Simulation summary

The (110) surface of half-Heusler PdSbSc (8.9 Å thick film) was studied in DFT-HSE06, where its calculated smallest direct gap equals 0.450 eV.

The (10-10) surface of GaInS3 (space group R32) (5.5 Å thick film) was studied in HSE06@PBE, where its calculated smallest direct gap equals 3.025 eV. Experiment gives bulk GaInS3 (P61) a band gap of 2.73 eV (imaging spectroscopic ellipsometry).

Within DFT-PBEsol, the (100) surface of HfTiO4 (space group C2/m) (15.1 Å film) is found to have a calculated smallest direct gap of 2.523 eV.

The (11-20) surface of KS2Y (space group R-3m) (8.1 Å thick film) was studied in DFT-HSE06, where its calculated smallest direct gap equals 3.501 eV.

Within HSE06@PBE, the (010) surface of GeO4Si (space group P21/c) (6.5 Å thick film) is found to have a calculated smallest direct gap of 4.851 eV.

Within HSE06@PBE, the (010) surface of InAlPAs (space group Cc) (8.2 Å film) is found to have a calculated smallest direct gap of 2.305 eV.

A sheet of In2GaSe3 (space group P1) (2 layers) was studied in HSE06@PBE, where its calculated smallest direct gap equals 1.909 eV.

Within DFT-HSE06, a slab model of the (110) surface of SeZn (about 8 Å thick, with oxygen in place of the outermost selenium) is found to have a calculated smallest direct gap of 1.632 eV.